DFT results

* orthorhombic PdPtNi2 in Cmmm, no. 65: MACE-MPA-0 (machine-learned potential) heat of formation -0.05 eV/atom
* α-vanadia: DFT (r2SCAN) unit-cell edge length a 3.549 angstrom, unit-cell edge length b 11.59 angstrom, unit-cell edge length c 4.273 angstrom, calculated density 3.437 g cm⁻³, avg. NN distance rNN 1.697 angstrom, distance from vanadium to the closest atom in its first coordination shell 1.590 angstrom [experiment: a = 11.51, c = 4.37 Å (single crystal, on the paper's own axes), density 3.357 g/cm³]
* hexagonal Ca2H3NO6 in P-62m, no. 189: DFT (PBEsol) (remark: without LO-TO splitting) highest Γ-point phonon frequency 3706 1/cm
* tetragonal titania (TiO2) in P42/nmc, no. 137: DFT (PBE) volume per atom 10.1 Å3/atom [experiment: TiO2 (P42/mnm): volume 10.41 Å³/atom (diffraction)]
* monoclinic As2TaNbO8 in Pm, no. 6: DFT (PBE) electron effective mass 1.84 m_0
* orthorhombic Pt3Mg3Sn2 in Pmm2, no. 25: DFT (PBEsol) DOS near EF (about ±0.2 eV) 0.379 states/eV per atom
* HfZrN2 in P-3m1, P-3m1 order with 25% unlike pairs: DFT (PBE) DOS near EF (about ±0.4 eV) 0.267 states/eV per atom, total energy with respect to the P3m1-ordered phase 0.674 meV per atom
* trigonal MgCd2ZnO4 in P3m1, no. 156: revPBE hole conductivity effective mass (directional harmonic mean) 0.410 m_0
* monoclinic Pt5Pd3Si8 in Pm, no. 6, uniaxially strained by -1% along [001]: DFT (PBEsol) d_max from Pt to its first coordination shell 2.899 angstrom, average transverse strain 0.360 %
* α-lead monoxide, +2.25% biaxial strain parallel to (001): DFT (LDA) volume per atom 19.0 Å3/atom [experiment: unstrained PbO (P4/nmm): volume 19.83 Å³/atom (295 K, diffraction)]
* monoclinic WMo3S4Te4 in Pm, no. 6, -3% biaxial strain parallel to (001): HSE06@PBE calculated Eg 0.93 eV
* LuOs3B2 in P6/mmm, -0.8% biaxial strain in the (10-10) plane: DFT (r2SCAN) DOS near EF (about ±0.2 eV) 0.493 states/eV per atom, elastic strain energy 2.444 meV per atom, average of the two in-plane principal stresses (tension taken as positive) -3.711 GPa
* Al2SeS in R3m: PBE+D3 volume per atom 23.3 Å3/atom
* tetragonal PbTiO3 in P4mm: DFT (PBEsol) volume per atom 12.6 Å3/atom [experiment: volume 12.62 Å³/atom (298 K, diffraction)]
* orthorhombic Cs2Se5 in P212121, no. 19: HSE06@PBE calculated lowest direct bandgap 1.933 eV
* 1T-PtSe2 in P-3m1, at 0.5 GPa: DFT (LDA) volume per atom 19.2 Å3/atom [experiment: PtSe2 (P-3m1) at ambient pressure: volume 20.18 Å³/atom (diffraction)]